LDA gives Rh2Ga2Ge (P-3m1) a D(E) averaged from about 0.2 eV below to about 0.2 eV above EF of 0.547 states/eV per atom.
r2SCAN predicts that a niobium atom occupying a titanium lattice site in ordered Zr0.5Ti0.5Fe (P4/mmm) (on 1 of 8 sublattice sites) has a D(E) averaged from about 0.4 eV below to about 0.4 eV above EF of 0.649 states/eV per atom.
rVV10 gives Ta substituting for Nb in HfNbTe4 (P-3m1) (1 in 4) a ΔE_sub of 0.3 eV.
HSE06 predicts that the (10-11) surface of ZnIr2Sn2 (P-3m1) (12.4 Å film) has a D(E) averaged from about 0.2 eV below to about 0.2 eV above EF of 0.348 states/eV per atom.
PET-OMat-S (machine-learned potential) gives V3CoNi2 (P4/mmm) a volume per atom of 12 A^3/atom.
r²SCAN+rVV10 gives FePd8CuNi (Cm) a magnetization M of 0.6 μB/atom.
r2SCAN predicts that Fe13Ir3 (P4/mmm) has a cell length a of 5.849 angstrom, a c lattice constant of 5.826 angstrom, a theoretical density of 10.85 g cm⁻³, an average nearest-neighbor distance ⟨dNN⟩ of 2.515 angstrom and an average distance from Ir to its 8 nearest neighbors of 2.539 angstrom.
PBEsol predicts that TaW2Ga4 (C2/m) has a volume per atom of 15 A^3/atom.
r2SCAN gives a neutral boron vacancy defect in ScCuB (Cmcm) (calculated in a cell of 30 atoms) a D(E) averaged from about 0.4 eV below to about 0.4 eV above EF of 0.376 states/eV per atom.
AM05+U gives SrAgCrSe3 (P21/m) a largest on-site spin moment of 3.524 Bohr magnetons.
HSE06 gives the (11-20) surface plane of ordered Cd0.75Hg0.25S0.5Te0.5 (P3m1) (8.7 Å thick layer) a theoretical energy band gap of 2.1 eV.
r2SCAN gives the (001) surface plane of Rh2Ni3 (Immm) (12.8 Å thick layer) a work function Φ of 4.6 eV.
LDA predicts that the (110) surface plane of TaNi2Al3 (P4/mmm) (8.1 Å thick layer) has a D(E) averaged from about 0.2 eV below to about 0.2 eV above EF of 0.612 states/eV per atom.
r2SCAN gives the (010) surface plane of Ag2AlTe3 (Cc) (19.9 Å thick layer) a surface energy per unit area of 0.4 J/m2.
PBEsol gives KZnSb (P63/mmc) a volume per atom of 30 A^3/atom. Experiment gives it a volume of 31.24 Å³/atom (diffraction).
r2SCAN predicts that a lead atom occupying an indium lattice site (site 1 of 2) in Ca2In3 (Fdd2) (on 1 of 18 sublattice sites) has a cell length a of 10.98 angstrom, a length of lattice vector b of 16.09 angstrom, a c lattice constant of 6.425 angstrom, a ⟨dNN⟩ (dopant site, 10-fold coordination) of 3.348 angstrom and a ΔV/V (per-atom volumes) of 0.236 %.